Calculated properties

Within r2SCAN+rVV10, orthorhombic BaCoN [Cmcm, #63] is found to have a volume of 21 Å^3/atom.
monoclinic Cs2Cu4O3 [C2/m, #12] was studied in r2SCAN+rVV10, where its volume equals 22 Å^3/atom.
Within r2SCAN+rVV10, rhombohedral Sc4C2PI [R3m, #160] is found to have a volume of 18 Å^3/atom.
Within r2SCAN, Nb3Ni20B6 [Fm-3m] is found to have a volume of 10 Å^3/atom.
Within r2SCAN, rhombohedral Mo6SbS8 [R-3, #148] is found to have a volume of 18 Å^3/atom.
tetragonal ThMnGe [P4/nmm, #129] was studied in r2SCAN, where its volume equals 22 Å^3/atom.
As measured, NaNbO3 (R-3) has a volume of 12.83 Å³/atom (diffraction). ilmenite-type NaNbO3 [R-3] was studied in r2SCAN+rVV10, where its volume equals 13 Å^3/atom.
Within PBEsol, trigonal Cr3TcRu5Ge3 [P3m1, #156] is found to have a volume of 13 Å^3/atom.